Calculated properties

ordered ZrNbAl₀.₂₅Ga₀.₇₅ in Amm2 by HSE12s (remark: doubtful: the cell and its end members may not have kept one structure) -> mixing energy relative to ZrNbGa and ZrNbAl in the I4/mmm structure 0.657 meV/atom
ordered Fe₂Sb₀.₅As₀.₅ in Imma by r²SCAN+SOC -> magnetic moment 1.81 μB per atom
ordered Pb₂SnSTe₁.₅Se₀.₅ in C2 by DFT-r2SCAN -> formation energy -0.48 eV atom⁻¹
GaAsSSe₃ in P1 by PBE0 -> calculated minimum direct band gap 3.138 eV
BiAsSe₂Te in P2₁/m, 3 GPa by vdW-DF-cx -> mean atomic volume 25.6 Å^3/atom
MgBeSn₂P₂As₂ in P1, +1% equibiaxial strain in (001) by DFT-HSE06 -> longest Be bond length in the first coordination shell 2.321 Å, out-of-plane strain normal to (001) -0.924 %
ordered In₀.₂₅Al₀.₇₅As in Pmm2, lattice fixed to that of InAl₃P₄ by DFT-HSE06 -> calculated minimum direct band gap 1.835 eV
LaPt₂PdSi₂ in P-3m1 by DFT-HSE06 -> calculated band gap 0.00 eV
ordered Cd₀.₆Hg₀.₄S₀.₂Se₀.₈ in R3m by DFT-PBEsol -> lowest Γ-point phonon frequency excluding acoustic modes (imaginary reported as negative) 19.71 1/cm
AuCuIn₂Te₄ in I-42m, lattice fixed to that of AgCuIn₂Te₄ by DFT-PBEsol (remark: without LO-TO splitting) -> highest-frequency Γ mode without LO–TO splitting 173 1/cm
Lu₂RuAgC in P4/mmm, lattice fixed to that of La₂RuAgC by DFT-HSE06 -> density of electronic states g(E) within roughly 0.2 eV on either side of the Fermi level 0.431 states/eV per atom
CuGePSe in R3m, lattice fixed to that of CuGePS by SevenNet-0 (machine-learned potential) -> lowest Γ-point phonon frequency excluding acoustic modes (imaginary reported as negative) 37.96 1/cm
TiMo₂Pt in P4₂/mmc by MACE-MPA-0 (machine-learned potential) -> lowest Γ-point phonon frequency excluding acoustic modes (imaginary reported as negative) 23.56 1/cm
Mg₆ZnO₇ in R-3m by DFT-r2SCAN -> formation energy -2.83 eV atom⁻¹
CdO in P3m1 by PET-OMat-S (machine-learned potential) (remark: without LO-TO splitting) -> highest-frequency Γ mode without LO–TO splitting 435 1/cm; vs experimental value: CdO (rocksalt, Fm-3m): highest zone-centre phonon = 262 cm⁻¹ (infrared measurements)
Pb₃Mg₂S₃Se₂ in R3m by OFR2 -> calculated band gap 0.61 eV